Simulation summary

Formula & Space group & Method & Remark & Result & measured \\
\hline
trigonal CaAgBiCl$_6$ & P-31c, #163 & r²SCAN+rVV10 & - & formation energy per atom -1.61 eV per atom & - \\
tetragonal Rb$_2$MnSbF$_6$ & I4/mmm, #139 & r²SCAN+U & - & hole effective mass m$_h$* in the (001) plane 24 mₑ; hole eff. mass (c direction) 3.4 mₑ & - \\
tetragonal Nb$_{14}$WIn & P4/mmm, #123 & DFT (r2SCAN) & metallic, and in good metals electrons carry most of the heat & K/μ 5.28; longitudinal elastic wave velocity (v$_l$) 4.90 km/s; speed of sound (transverse waves) 1.90 km/s; average acoustic velocity 2.16 km/s; Debye temp. 245 K; minimum lattice thermal conductivity κ$_{min}$ 0.70 W/m-K & - \\
trigonal palladium(II) fluoride (PdF$_2$) & P3$_1$21, #152 & DFT (r2SCAN) & - & mean atomic volume 15.2 Å³ per atom & PdF2 (P42/mnm): volume = 13.64 Å³/atom (diffraction) \\
rhombohedral Ba$_2$Ag$_2$Br & R-3m, #166 & r²SCAN+rVV10 & - & formation energy per atom -0.93 eV per atom & - \\
CaScAu2Si2 & P-6m2 & DFT (r2SCAN) & - & mean Bader basin volume V$_{Bader}$ of Ca 13.5 Å^3; mean Bader basin volume V$_{Bader}$ of Sc 10.8 Å^3; mean Bader basin volume V$_{Bader}$ of Au 27.2 Å^3; mean Bader basin volume V$_{Bader}$ of Si 18.4 Å^3 & - \\
orthorhombic ThIn & Pbcm, #57 & DFT (r2SCAN) & - & mean atomic volume 29.5 Å³ per atom & volume = 29.22 Å³/atom (diffraction) \\
TiAgB & R-3m & DFT (r2SCAN) & - & real part ε$_1$ of the complex permittivity for 633 nm light -9.4; ε$_2$ at 633 nm 14 & - \\
Mg3ZrCd4 & P4/mmm & DFT (r2SCAN) & - & ρλ along the worst axis 22.0 ×10⁻¹⁶ Ω m² & - \\
CuSn(SO4)2 & P-1 & r²SCAN+U & - & mean atoms-in-molecules (AIM) charge on Cu 1.40 e; mean atoms-in-molecules (AIM) charge on Sn 1.60 e; mean atoms-in-molecules (AIM) charge on S 4.06 e; mean atoms-in-molecules (AIM) charge on O -1.39 e & - \\
Sr6Ca2Mn3Fe5O24 & P2 & r²SCAN+U & - & J$_s$ 0.60 T; spin polarization of the density of states at the Fermi level 81 % & - \\
monoclinic BaIn$_2$As$_2$ & P2$_1$/m, #11 & r²SCAN+rVV10 & - & m$_e$*[010] 0.11 mₑ; effective mass of electrons at an angle of 4° to the crystallographic a axis 0.17 mₑ; electron mass 4° off the ab-plane normal 2.8 mₑ & - \\